PbC2O4·2H2O (Pnma): theory against experiment

Volume
- calculated, r2SCAN+rVV10: 10.42 Å³/atom
- lab: 10.96 Å³/atom (296 K, diffraction)